{"compound": "Ba₄PI₅(100) slab", "space_group": "C2/m", "system": "d_slab = 10.1 Å", "method": "DFT-HSE06", "IP [eV]": 5.13}
{"compound": "InGaAs₂", "system": "(110) slab, thickness ≈ 8 Å", "method": "MS0", "IP [eV]": 5.07}
{"compound": "Ag₂CdSiTe₄(100) slab", "space_group": "I4̄2m", "system": "d_slab = 6.3 Å", "method": "DFT-PBEsol", "IP [eV]": 5.13}
{"compound": "GaAl₃BAs₅(010) slab", "space_group": "Imm2", "system": "d_slab = 7.7 Å", "method": "rMS-RPBEl", "IP [eV]": 4.93}
{"compound": "dehydroxylated pyrophyllite (Al₂Si₄O₁₁)", "system": "ultrathin sheet, 2 monolayers", "method": "r2SCAN+D3(BJ)", "IP [eV]": 7.27}
{"compound": "Ga5P4Sb", "space_group": "I-4", "system": "(100) surface, 13.2 Å film", "method": "DFT-HSE06", "IP [eV]": 5.06}
{"compound": "In₄GaAs₄Sb(100) slab", "space_group": "I4̄m2", "system": "d_slab = 6.5 Å", "method": "DFT-HSE06", "IP [eV]": 4.91}
{"compound": "Ga₂Te₅", "space_group": "Cmc2₁", "system": "ultrathin sheet, 2 monolayers", "method": "MVS", "remark": "doubtful", "IP [eV]": 5.32}
{"compound": "Hf₃SSe₂Te₃", "system": "ultrathin sheet", "method": "DFT-r2SCAN", "IP [eV]": 4.95}
{"compound": "TlSe-type TlInTe₂(101) slab", "system": "d_slab = 10.8 Å", "method": "rSCAN", "IP [eV]": 4.88}
{"compound": "BeZnS2", "space_group": "Pna21", "system": "(100) surface, 6.2 Å film", "method": "DFT-PBEsol", "IP [eV]": 6.26}
{"compound": "Sb₂Se₃(010) slab", "space_group": "P2₁/m", "system": "d_slab = 6.0 Å", "experimental value": "Sb2Se3 (orthorhombic, Pbnm setting, Pnma): ionisation energy 5.13 eV ((100) face, XPS valence band edge and secondary electron cut-off)", "method": "optB88-vdW", "IP [eV]": 5.84}
{"compound": "Rb₂MgFeH₆(112̄0) slab", "space_group": "P3̄m1", "system": "d_slab = 9.0 Å", "method": "v2-sregTM", "IP [eV]": 2.69}
{"compound": "FrAt(110) slab", "space_group": "Pm3̄m", "system": "d_slab = 16.5 Å", "method": "TASK", "IP [eV]": 4.88}
{"compound": "MgCd₂STe₂(010) slab", "space_group": "Cm", "system": "d_slab = 8.8 Å", "method": "DFT-PBEsol", "IP [eV]": 5.74}
{"compound": "In₂Ga₄Te₃S₃", "system": "ultrathin sheet", "method": "DFT (LDA)", "remark": "doubtful", "IP [eV]": 5.68}
{"compound": "Pb3Sn2Se5", "system": "(010) film, about 9 Å thick ({100} on the underlying cubic axes)", "method": "DFT (LDA)", "IP [eV]": 4.40}
{"compound": "MgZn₂WN₄(100) slab", "space_group": "I4̄2m", "system": "d_slab = 7.0 Å", "method": "N12", "IP [eV]": 5.52}
{"compound": "KTlCl₂(110) slab", "space_group": "Fm3̄m", "system": "d_slab = 5.3 Å", "method": "TASK", "IP [eV]": 6.04}
{"compound": "LiP(010) slab", "space_group": "P2₁/c", "system": "d_slab = 4.9 Å", "method": "HSEsol", "IP [eV]": 4.44}
{"compound": "GaAlCl4", "space_group": "P21/c", "system": "(001) surface, 9.4 Å film", "method": "vdW-DF3-opt2", "IP [eV]": 7.28}
{"compound": "Fr2TlRhF6", "space_group": "Fm-3m", "system": "(110) surface, 9.8 Å film", "method": "DFT-HSE06", "IP [eV]": 6.08}
{"compound": "Sc₂Se₃", "space_group": "R3̄m", "system": "ultrathin sheet, 1 layer thick", "method": "HSE06+D3", "IP [eV]": 6.98}
{"compound": "AsSe₂", "system": "Va_As⁰ center in a sheet, 30-site supercell", "method": "HISS", "remark": "doubtful: the k-mesh, or the interpolation on it, may be too coarse", "IP [eV]": 5.69}